Calculated properties

Zr2Pd4ZnGa in P-6m2, 2 + 2 superlattice by GGA-PBEsol → cell volume per atom 17 Å³/atom
K2AlRhSeS3 in Cm, 2 + 2 superlattice by LDA (remark: doubtful: it includes the strain energy of another functional's geometry) → formation energy -1.2 eV atom⁻¹
triclinic Mg2Sn2SbPAs2 in P1, 2:2 superlattice by GGA-PBEsol → average electron effective mass 0.06 m_0
trigonal Nb-Mo compound NbMo2 in P-3m1 by rev-vdW-DF2 → DOS within ~0.4 eV of EF 0.554 states/eV per atom
trigonal Mo3MnInSnC2 in P3m1, 1:1 superlattice by PET-OMat-S (machine-learned potential) → cell volume per atom 14 Å³/atom
rhombohedral Cs2BiSbS4 in R3m, 2:2 superlattice by r²SCAN → formation energy -0.8 eV atom⁻¹
tetragonal Sr2MgZnP2F2 in P-4m2, 1:1 superlattice by mBEEF → calculated bandgap 2.3 eV
orthorhombic Cu3Si (copper silicide) in Pmmn by GGA-PBEsol → calculated bandgap 0.0 eV
Ba2TaNbO6 in P4/mmm, 1 + 1 superlattice by r²SCAN → ρ 7.764 g cm⁻³, ⟨dNN⟩ 2.206 Å, unit-cell edge length a 5.800 Å, c 4.098 Å, avg. distance from Nb to its 6 NNs 2.068 Å, avg. distance from Ta to its 6 NNs 2.032 Å
NpO2F2, 2D form, bilayer, 0° twist, O atop F by HSE → electron affinity χ 6.1 eV
orthorhombic MgCoPtSi2 (magnesium cobalt platinum silicide) in Amm2, 2:2 superlattice by HSE → DOS within ~0.4 eV of EF 0.262 states/eV per atom
MnCo3 in P4/mmm by LDA → DOS within ~0.4 eV of EF 1.511 states/eV per atom, spin polarization near EF -23.28 %, maximum atom-resolved spin moment 2.599 Bohr magnetons [expt.: Co0.75Mn0.25 (alloy, Fm-3m): ordered moment = 0.6 μB (for Co, average moment)]
hexagonal Ag2B (silver boride) in P6_3/mmc by r²SCAN → ρ 8.822 g cm⁻³, ⟨dNN⟩ 2.291 Å, unit-cell edge length a 3.053 Å, c 10.56 Å, avg. distance from Ag to its 3 NNs 2.291 Å
rhombohedral Hf2Sc2IrNi2Zn in R3m, 4:4 superlattice by MACE-MPA-0 (machine-learned potential) → bulk modulus K 118 GPa
CoCuF4 in Cmmm, 1 + 1 superlattice by r²SCAN → avg. distance from Co to its 6 NNs 2.026 Å
cubic KFeO3 (potassium iron oxide) in Pm-3m by r²SCAN → DOS within ~0.4 eV of EF 0.362 states/eV per atom, spin polarization near EF -55.85 %, maximum atom-resolved spin moment 3.060 Bohr magnetons
orthorhombic Co2Zn2SnGe (cobalt zinc tin germanide) in Amm2, 1:1 superlattice by GGA-PBEsol → cell volume per atom 15 Å³/atom
rhombohedral NaLiPbGeBr6 in R3 by HSE06+BSE → lowest direct exciton binding energy 0.707 eV, optical gap (lowest bright exciton) 3.247 eV, refractive index n at 589 nm with electron-hole interaction 2.269
Ge2BiAsSe2 in P21/m, 2 + 2 superlattice by rev-vdW-DF2 → formation energy -0.1 eV atom⁻¹
cubic Laves phase NbCo2 by AM05 (remark: doubtful: it includes the strain energy of another functional's geometry) → formation energy -0.2 eV atom⁻¹ [expt.: formation enthalpy = -13.7 kcal/mol, or -0.198 eV/atom (298 K)]
Ag2SnP2 in P-3m1 by HSE → calculated bandgap 0.0 eV
LaCePt8 in P4/mmm, 1 + 1 superlattice by SevenNet-l3i5 (machine-learned potential) → polycrystalline shear modulus in the Voigt-Reuss-Hill approximation 29.51 GPa, isotropic Young's modulus in the Voigt–Reuss–Hill (VRH) scheme 83.54 GPa, ν_VRH 0.415, speed of sound (longitudinal, polycrystalline) 3.600 km s⁻¹, S-wave velocity of the polycrystalline material 1.369 km s⁻¹, Debye temperature from elastic constants 172.1 K
L12 ZrIr3 by BEEF-vdW (remark: doubtful: it includes the strain energy of another functional's geometry) → formation energy -0.7 eV atom⁻¹
LuOBr, 2D form, bilayer, 0° twist, Br atop O by vdW-DF-C09 → bilayer binding energy 0.296 J/m2